DFT results

Sc4GaC2Bi (P-6m2), on the lattice of Sc4GaC2Sb by BEEF-vdW → DOS within ~0.2 eV of EF 0.351 states/eV per atom
VMnFeMg (P-43m, cubic) by PET-OMat-S (machine-learned potential) → bulk elastic modulus 65 GPa
thiourea (CH4N2S) (Pnma), at 2 GPa by HSE06+D3 → theoretical bandgap energy 4.36 eV
Ni3As2O8 (P-1) by HSE06 hybrid DFT (remark: doubtful: the run may have ended in a false, metastable or unconverged electronic or spin state) → theoretical bandgap energy 4.21 eV
NiSi2P3 (Imm2), -3% uniaxial strain along [001] by DFT (PBEsol) → volume 16.9 A^3/atom
monoclinic indium monoselenide by RPA@r²SCAN → formation energy per atom -0.61 eV per atom; vs lab value: InSe (R3m): formation enthalpy = -118 kJ/mol (at 298 K)
CrAu4 (I4/m, tetragonal), uud state by HSE06 hybrid DFT → magnetic moment 0.28 μ_B/atom
Rb4HClBr2 (P2/m, monoclinic) by r2SCAN meta-GGA (remark: without LO-TO splitting) → highest Γ-point phonon frequency 463 1/cm